Calculated properties

monoclinic Co2MnSe4 (C2/m) by SevenNet-l3i5 (machine-learned potential) (remark: without LO-TO splitting) → highest optical phonon frequency at Γ 265 cm⁻¹
orthorhombic Zr2PbBaO6 (Pmm2) by SevenNet-l3i5 (machine-learned potential) (remark: without LO-TO splitting) → highest optical phonon frequency at Γ 671 cm⁻¹
monoclinic BePb3SSe3 (Cm) by DFT (PBEsol) (remark: without LO-TO splitting) → highest optical phonon frequency at Γ 489 cm⁻¹
trigonal AlCuNiTi (P-3m1) by DFT (PBEsol) (remark: without LO-TO splitting) → highest optical phonon frequency at Γ 377 cm⁻¹
tetragonal CuAgSr2S2F2 (P-4m2) by PET-MAD-S 1.6 (machine-learned potential) (remark: without LO-TO splitting) → highest optical phonon frequency at Γ 320 cm⁻¹
MnRu2PtNi4 (P4/mmm) by DFT-LDA (remark: without LO-TO splitting) → highest optical phonon frequency at Γ 262 cm⁻¹
In3NbO7 (C2221) by MACE-MPA-0 (machine-learned potential) (remark: without LO-TO splitting) → highest optical phonon frequency at Γ 907 cm⁻¹
Cu2MgGeS2Te2 (C2) by SevenNet-l3i5 (machine-learned potential) (remark: without LO-TO splitting) → highest optical phonon frequency at Γ 339 cm⁻¹
tetragonal AlRbS2 (P42/m) by PET-OMat-S+D3(BJ) (machine-learned potential) (remark: without LO-TO splitting) → highest optical phonon frequency at Γ 527 cm⁻¹
hexagonal IrPu2 (P-62m) by PET-OMat-S (machine-learned potential) (remark: without LO-TO splitting) → highest optical phonon frequency at Γ 115 cm⁻¹
SnS2, two-dimensional structure, -2.4% in-plane biaxial strain by PET-OMAD-S (machine-learned potential) (remark: without LO-TO splitting) → highest optical phonon frequency at Γ 368 cm⁻¹
YTaO4 (Cmc21) by SevenNet-l3i5 (machine-learned potential) (remark: without LO-TO splitting) → highest optical phonon frequency at Γ 884 cm⁻¹ [experiment: YTaO4 (C2/c): highest zone-centre phonon 825 cm⁻¹ (powder, Raman at room temperature)]